Computed values

Ni₃Mn₂CrP₃ (#38) by DFT-PBEsol -> largest Mn–ligand distance in the first coordination shell 2.669 Å
ZnCd₂S₃ (#119) by DFT (LDA) -> electron band mass 0.14 m_0
Mn2PCl (R-3m), at 3 GPa by DFT-PBE -> calculated band-gap energy 0.66 eV
anatase HfO₂ by MACE-MPA-0 (machine-learned potential) -> Debye characteristic temperature from elastic data 327.1 K [measured: HfO2 (P21/c): Debye temperature = 484 K (polycrystal, from elastic constants, from sonic-resonance elastic moduli)]